Calculated properties

As measured, unstrained PbFCl (P4/nmm) has a band gap of 5.2 eV (single crystal, reflection spectroscopy).
Q: What does DFT-LDA give for orthorhombic PbFCl in Pmmn (biaxially strained by -2% in the (100) plane)?
A: The calculated largest gap near E_F is 3.253 eV and the calculated electronic gap between occupied and empty levels is 3.253 eV.

Task: estimate the B3LYP+D3(BJ)-ATM result for N substituting for O (site 3 of 3) in Ta2O5 in Cmmm (under +0.8% of biaxial strain in the (001) plane, 5% N).
Answer: calculated electronic gap between occupied and empty levels 2.998 eV, cell spin magnetic moment 1 μB and largest local magnetic moment (spin contribution) 0.585 μB

Task: estimate the AM05 result for rhombohedral SrHfNi₂Bi₂ in R3m.
Answer: DOS within ~0.4 eV of E_F 0.234 states/eV per atom

Q: What does PBE+D3(BJ) give for a sheet of monoclinic NbWS₄ in Cm (layer count 2)?
A: The average nearest-neighbor distance ⟨d_NN⟩ is 2.419 Å, the out-of-plane distance between the outermost atoms is 9.081 Å and the mean layer spacing is 5.919 Å.

Q: What does rSCAN give for Hg substituting for Ga (Hg_Ga) (4-fold site) in triclinic InGaO₃ in P1 (site fraction 1/6)?
A: The cell spin magnetic moment is 1 μB and the largest local magnetic moment (spin contribution) is 0.135 μB.

Q: What does WC give for scheelite LaNbO₄ (001) (d_slab = 11.5 Å)?
A: The specific surface energy is 0.77 J/m^2.

Q: What does DFT (PBE) give for a (110) film of NiAl (about 8 Å thick)?
A: The E_vac − E_F is 4.84 eV.

Task: estimate the r2SCAN meta-GGA result for rhombohedral SrCu₂Ga (112̄0) in R3̄m (d_slab = 6.4 Å).
Answer: E_vac − E_F 3.50 eV